Calculated properties

Formula, Symmetry, System, Functional, Remark, Calculated band gap E_g [eV], lab value
Na-Bi compound NaBi, -, "(110) thin film, around 12 Å thick, {100} surface in the parent cubic setting, substitutional Cd on the outermost Na sites", SCAN, -, 0.00, -
(1 0 0) tetragonal ordered InP0.8As0.2 surface, I-4m2, film thickness 8.5 Å, r2SCAN, -, 1.40, -
trigonal ordered CuGa0.5Al0.5O2, P-3m1, -, HSE06, -, 2.87, "CuGa0.5Al0.5O2 (alloy, R-3m): band gap = 2.84 eV (optical absorption)"
(0 0 1) monoclinic ordered Ge0.5Si0.5O2 surface, P2/c, film thickness 9.3 Å, HSE06@PBE, -, 5.35, -
orthorhombic tin zinc oxide (Sn5ZnO6), Pmm2, "nanosheet, 1 ML", PBE0@PBE, -, 4.22, -
In3Al2P2As3, Cm, "(010) surface, 8.3 Å film", HSE06@PBE, -, 1.91, -
monoclinic ordered In0.75Ga0.25Se0.75S0.25, Pm, "nanosheet, 3 ML", r2SCAN, -, 1.24, -
ScInO3, R-3, -, HSE06, -, 5.11, -
AlPO4, P21, "(001) surface, 9.0 Å film", HSE06, -, 5.38, bulk AlPO4 (phase not stated): optical gap = 8.1 eV
(0 0 1) monoclinic HfO2 surface, P21/c, film thickness 10.3 Å, HSE06, -, 5.32, "bulk HfO2 (monoclinic, P21/c): band gap = 5.7 eV"
(1 1 1) antifluorite K2Se surface, -, film thickness 17.2 Å, HSE06@PBE, -, 2.96, -
rhombohedral Sb2STe2, R3m, "nanosheet, 2 ML", PBE+D3(BJ), -, 0.32, -
(11-20) rhombohedral GaBAs2 surface, R3m, film thickness 14.9 Å, HSE06@PBE, -, 0.77, -
zinc-blende ZnS, -, -, HSE06@PBE, -, 3.15, "band gap = 3.7 eV (zincblende, 300 K)"
monoclinic ordered Bi2S1.5Te1.5, C2/m, -, HSE06, "doubtful: the step to a band edge, which was taken from another method's bands, may not hold here", 0.00, "Bi2S1.5Te1.5 (alloy, R-3m): band gap = 0.2 eV (ARPES at 10-80 K)"
trigonal ordered Hg0.5Zn0.5S0.5Se0.5, P3m1, -, PBEsol, -, 0.21, -